Q: What does DFT-r2SCAN give for PdFeCaGe$_2$ (I-4m2, No. 119)?
A: The volume is 18 Å³ per atom.

Task: estimate the DFT-r2SCAN result for PuNaO$_4$ (P2$_1$/c, No. 14).
Answer: volume 14 Å³ per atom

Task: estimate the DFT-r2SCAN result for CuNO3 (R-3c).
Answer: volume 10 Å³ per atom

Task: estimate the DFT-r2SCAN result for AuScGe (P-62m, No. 189).
Answer: volume 18 Å³ per atom
Experimentally, AuScGe (P63mc) has a volume of 18.34 Å³/atom (diffraction).

Task: estimate the DFT-r2SCAN result for SnCu$_3$ (P6$_3$/mmc, No. 194).
Answer: volume 14 Å³ per atom
Experiment gives SnCu3 (Cmcm) a volume of 14.29 Å³/atom (293 K, diffraction).

Task: estimate the DFT-r2SCAN result for V2Al5Ge5 (Cmcm).
Answer: volume 16 Å³ per atom
In the lab, it shows a volume of 16.61 Å³/atom (293 K, diffraction).

Task: estimate the DFT-r2SCAN result for AgCu$_5$ (Pmmm, No. 47).
Answer: volume 12 Å³ per atom

Task: estimate the DFT-r2SCAN result for Ag3Au (Pmmn).
Answer: volume 17 Å³ per atom

Q: What does DFT-r2SCAN give for Fe2CoGaC (C2/m)?
A: The volume is 11 Å³ per atom.

Q: What does r2SCAN+U give for MoCrSiO$_6$ (P4$_2$nm, No. 102)?
A: The volume is 10 Å³ per atom.

Q: What does DFT-r2SCAN give for PuLi$_3$S$_4$ (P2/c, No. 13)?
A: The volume is 19 Å³ per atom.

Task: estimate the r2SCAN+rVV10 result for In$_2$Pb$_3$Cl$_8$ (C2/m, No. 12).
Answer: volume 34 Å³ per atom